| compound | space group | experiment | functional | result |
|---|---|---|---|---|
| LiCu5Be(BF4)F12 | P1 | - | r2SCAN+rVV10 | formation energy -2.36 eV atom⁻¹ |
| Pd3S8 | R-3, no. 148 | - | r2SCAN | net spin moment 0.00 Bohr magnetons per atom |
| NbIrAs | Pnma, no. 62 | - | PBE | formation energy -0.41 eV atom⁻¹ |
| Th3Al2C4 | P2/m, no. 10 | - | r2SCAN | mean atomic volume 16.8 A^3/atom |
| LuBiTe | P4/nmm | - | rev-vdW-DF2 | ρ_calc 9.90 g cm⁻³; signed distance to the hull of all other phases (positive above) 34 meV per atom; DOS at the Fermi level 0.20 per eV per atom |
| thorite (thorium silicate) | - | density 6.696 g/cm³ (thorite, X-ray) | r2SCAN | ρ_calc 6.65 g cm⁻³; signed distance to the hull of all other phases (positive above) -19 meV per atom; E_coh 7.29 eV atom⁻¹ |
| NaSr3N | P63/mmc | - | r2SCAN+rVV10 | mean atomic volume 36.4 A^3/atom |
| rhombohedral boron monosulfide | - | - | r2SCAN+rVV10 | ρ_calc 2.59 g cm⁻³; E_coh 5.18 eV atom⁻¹ |
| Ag3O | P-31m | - | r2SCAN, from the Fermi surface | ⟨ħω_p⟩ 1.75 eV |
| Cs2AgGeCl5 | Ima2 | - | DD-r2SCANH with spin-orbit coupling | theoretical Eg 5.18 eV |
| Lu5(BO3)3(CO3)3 | P3, no. 143 | - | r2SCAN | formation energy -2.83 eV atom⁻¹ |
| Cs2NbOCl5 | I4mm | - | r2SCAN+rVV10 | mean atomic volume 28.9 A^3/atom |
| Li3GaSiO5 | Pna21 | - | r2SCAN | formation energy -2.54 eV atom⁻¹ |
| Sc2Cr3Si4 | Pnma, no. 62 | - | r2SCAN | formation energy -0.52 eV atom⁻¹ |
| Y3ZrH12 | Imm2 | - | a learned potential, harmonic, on a structure that the potential relaxed and DFT didn't | lowest zone-center optical phonon frequency (MLIP, imaginary shown as negative) -60 cm⁻¹; maximum phonon frequency at Γ from a machine-learned interatomic potential (no NAC) 1564 cm⁻¹; lowest cell-doubling zone-boundary phonon frequency (MLIP, imaginary modes shown as negative) -164 cm⁻¹; frequency of the most unstable phonon mode with a machine-learned interatomic potential (negative, or 0 if all modes are stable) -164 cm⁻¹; highest phonon wavenumber calculated with a machine-learning force field 1566 cm⁻¹ |
| LiBiPd2O4 | P4/nmm, no. 129 | - | HSE06 | theoretical Eg 1.67 eV |
| ZrPdAs | Pnma, no. 62 | - | r2SCAN | net spin moment 0.00 Bohr magnetons per atom |
| AgSbTe2 | Fd-3m | AgSbTe2 (rocksalt, Fm-3m): band gap 0.01 eV | r2SCAN+rVV10 | theoretical Eg 0.00 eV |
| roquesite (copper indium sulfide) | - | band gap 1.55 eV (chalcopyrite, single crystal, 4.2 K, photoluminescence) | HSE06 | Eg^HSE06 1.20 eV |
| RbSb2F7 | P2_1/m, no. 11 | - | HSE06 | theoretical Eg 5.97 eV |
| YPtAs | P63/mmc | - | r2SCAN | formation energy -1.38 eV atom⁻¹ |
| Sc4PbCBi | I4mm, no. 107 | - | r2SCAN | r2SCAN logarithmically averaged phonon energy ħω_log 24.1 meV; λ⟨ω²⟩ (r2SCAN) 257 meV² |
| dicalcium silicide | Fm-3m, no. 225 | - | DD-r2SCANH | smallest vertical gap relative to the band gap Eg, both from DD-r2SCANH 0.02 eV |
| ThCSb | P4/nmm, no. 129 | - | r2SCAN+rVV10 | net spin moment 0.00 Bohr magnetons per atom |